r²SCAN gives hexagonal Co4 Ge4 Ta1 (P6₃mc) an atomic volume of 14.2 Å³ per atom.

r²SCAN gives tetragonal lanthanum aluminate (I-4) a magnetic moment per atom of 0.00 μB/atom.

r2SCAN+U+rVV10 gives MoOBr2 (C2/c) a calculated min. direct gap of 1.35 eV.

r²SCAN gives orthorhombic Li1 Mn2 N3 (Cmc2₁) a calculated band gap of 0.00 eV.

r²SCAN gives trigonal Ag2 Br6 Tc1 (P-31m) a formation enthalpy of -0.51 eV/atom.

the RPA on formation and cohesion (on r2SCAN's orbitals) gives monoclinic C1 N4 Zr2 (P2₁/c) an E_coh (RPA) of 6.46 eV/atom.

r2SCAN+rVV10 gives Al3Si4Sb3 (Pca21) an atomic volume of 25.4 Å³ per atom.

r2SCAN+U gives FeAlRh2O6 (R3) a max. atomic moment of 3.90 μ_B, a Js of 0.00 T and an energy advantage of parallel spin alignment over the best alternative arrangement of -2 meV per magnetic atom.

In experiments on Nb (Im-3m), the volume is 18.07 Å³/atom (diffraction). r²SCAN gives hcp niobium (P6₃/mmc) (spin-paired calculation) an atomic volume of 18.6 Å³ per atom.

r2SCANh gives monoclinic Al1 Li5 N16 Tc8 (C2/m) a magnetic moment per atom of 0.00 μB/atom.

r²SCAN predicts that Hf2Ti3Fe8Sb3 (Pm-3m) has a G-modulus of 88 GPa and a Young's modulus of elasticity of 217 GPa.

r²SCAN gives a (110) slab of cubic Al1 Hf1 Pt1 (F-43m) a workfunction of 3.99 eV.

r2SCAN+U predicts that hexagonal Fe1 O7 Sc1 Zn4 (P6₃/mmc) has a calculated band gap of 1.96 eV.

r²SCAN gives cubic C1 Fe3 Sc1 (Pm-3m) a compression modulus of 110 GPa.

r²SCAN predicts that orthorhombic Cs2 Cu1 O3 (Cmcm) has a G-modulus of 13 GPa and a Young's modulus of elasticity of 34 GPa.

r²SCAN gives triclinic O5 Pt1 Sc1 Tm1 (P-1) an atomic volume of 11.7 Å³ per atom.